{"compound": "Sc4C2F3", "space_group": "P-3m1", "system": "two-dimensional (2D) nanosheet, 2 layers", "method": "rVV10", "work function [eV]": 4.00}
{"compound": "CdSiP2", "space_group": "I-42d", "system": "(110) surface, 14.0 Å film", "measured": "bulk CdSiP2 (chalcopyrite, I-42d): smallest direct gap = 2.71 eV (90 K, thermoreflectance)", "method": "HISS+SOC", "calculated minimum vertical band gap [eV]": 2.161}
{"compound": "CaNi4Au8", "space_group": "C2/m", "system": "neutral point defect Au_i, 26-atom cell, from the pure elements", "method": "r2SCAN+rVV10", "remark": "doubtful: it includes the strain energy of another functional's geometry", "defect formation enthalpy ΔHf [eV]": 1.94}
{"compound": "Al8P5Sb3", "space_group": "Amm2", "system": "point defect Ge_P (site 1 of 4), 1 in 20", "method": "GGA-PBEsol", "substitution energy [eV]": 1.55}
{"compound": "HfZrTiN3", "space_group": "P2/m", "system": "neutral point defect Zr_Ti (site 2 of 2), 24-atom cell, from the pure elements", "method": "DFT-LDA", "remark": "doubtful: it includes the strain energy of another functional's geometry", "defect formation enthalpy ΔHf [eV]": -0.30}
{"compound": "BaZn2InSn", "space_group": "P4/nmm", "system": "(100) surface, 7.0 Å film", "method": "GGA-PBEsol", "work function [eV]": 3.56}
{"compound": "Sr3Au2Al7", "space_group": "R-3m", "method": "PET-OMat-S (machine-learned potential)", "formation energy per atom [eV atom⁻¹]": -0.41}
{"compound": "Ti2NiAs", "space_group": "P21/m", "system": "(100) surface, 9.3 Å film", "method": "DFT-LDA", "remark": "doubtful: it includes the strain energy of another functional's geometry", "surface formation energy [J/m2]": 1.96}
{"compound": "EuHBr (europium hydride bromide)", "space_group": "P4/nmm", "measured": "a = 4.193 Å (powder, Guinier X-ray diffraction)", "method": "GGA-PBEsol", "a [angstrom]": 4.053, "lattice parameter c [angstrom]": 7.070, "ρ [g/cm^3]": 6.658, "mean nearest-neighbour (NN) spacing [angstrom]": 2.637, "closest atom–atom distance [angstrom]": 2.412}
{"compound": "Zr4V3N7", "space_group": "R3m", "method": "SOGGA11", "DOS within ~0.4 eV of EF [states/eV per atom]": 0.577}
{"compound": "HfRh2Ga", "space_group": "I4/mmm", "method": "r2SCAN+SOC", "DOS within ~0.4 eV of EF [states/eV per atom]": 0.275}
{"compound": "MoZn3", "space_group": "Pm-3m", "system": "neutral point defect Mo_Zn, 32-atom cell", "method": "DFT-LDA", "DOS within ~0.4 eV of EF [states/eV per atom]": 0.385}
{"compound": "Na4SnSe4", "space_group": "P-421c", "method": "PET-MAD-S 1.6 (machine-learned potential)", "volume per atom [Å³ per atom]": 27.0}
{"compound": "Mg6NiO8", "space_group": "Fm-3m", "method": "r²SCAN", "volume per atom [Å³ per atom]": 9.6}
{"compound": "Ga6P5As", "space_group": "P31m", "system": "point defect Si_P (site 2 of 2), 1 in 15", "method": "r²SCAN", "a [angstrom]": 6.706, "lattice parameter c [angstrom]": 6.388, "average distance from the impurity site to the 4 nearest atoms [angstrom]": 2.363, "relative change in mean atomic volume [%]": 0.438}
{"compound": "CaCoPdGe2", "space_group": "I-4m2", "system": "neutral Co vacancy, 25-atom cell", "method": "r²SCAN", "DOS within ~0.4 eV of EF [states/eV per atom]": 0.495, "spin polarization near EF [%]": -1.27, "total spin magnetic moment of the cell [μB]": 4.382, "largest on-site spin moment [μB]": 1.260}
{"compound": "BaRu2BP", "space_group": "I4mm", "system": "neutral point defect V_B, 25-atom cell, from the pure elements", "method": "PET-OMAD-S (machine-learned potential)", "defect formation enthalpy ΔHf [eV]": 2.97}
{"compound": "Zn5Te2SSe2", "space_group": "P1", "method": "GGA-PBEsol", "average distance d_avg from Te to the 4 nearest atoms [angstrom]": 2.607}
{"compound": "MoSi2-type Ti2Pd", "system": "point defect As_Ti, 1 in 18", "method": "SG4", "DOS within ~0.4 eV of EF [states/eV per atom]": 0.830}
{"compound": "ScCo2Sn", "space_group": "P4/mmm", "method": "GGA-PBEsol", "polycrystalline transverse sound velocity [km/s]": 2.858, "Debye temperature (elastic) [K]": 390.6}
{"compound": "Ga6P2AsSb3", "space_group": "P3m1", "system": "point defect Si_Sb (site 2 of 3), 1 in 9", "method": "BEEF-vdW", "remark": "doubtful", "substitution energy [eV]": 0.39}
{"compound": "ZrNi2Si2", "space_group": "P4/nmm", "system": "(1 0 0) face, 3.8 Å film", "method": "GGA-PBEsol", "work function [eV]": 4.50}
{"compound": "Hf3PdNiSi3", "space_group": "Amm2", "system": "neutral Hf vacancy (next to 6 Hf, 4 Ni and 5 Si), 48-atom cell", "method": "GGA-PBEsol", "DOS within ~0.4 eV of EF [states/eV per atom]": 0.456}
{"compound": "TaCu2Co3Al3", "space_group": "Amm2", "method": "DFT-LDA", "DOS within ~0.4 eV of EF [states/eV per atom]": 0.653}